DFT results

Formula, Case, Method, Result, experimental value
InP, +2% biaxial strain in the (110) plane, PBEsol, density 4.637 g/cm³; mean distance to the nearest neighbour 2.560 Å; shortest distance from P to its first shell of neighbours 2.560 Å; longest distance from P to its first shell of neighbours 2.580 Å; strain normal to the (110) plane -1.330 %, "unstrained InP (zincblende, F-43m): density = 4.8 g/cm³"
fluorite-type PbF2, at 10 GPa, PBEsol, lattice constant a 5.694 Å; density 8.820 g/cm³; mean distance to the nearest neighbour 2.466 Å; shortest distance from F to its first shell of neighbours 2.466 Å; longest distance from F to its first shell of neighbours 2.466 Å; change in volume -9.720 %, "PbF2 (Fm-3m) at ambient pressure: a = 5.94 Å; PbF2 (fluorite, Fm-3m) at ambient pressure: density = 7.74 g/cm³ (single crystal, 296.55 K)"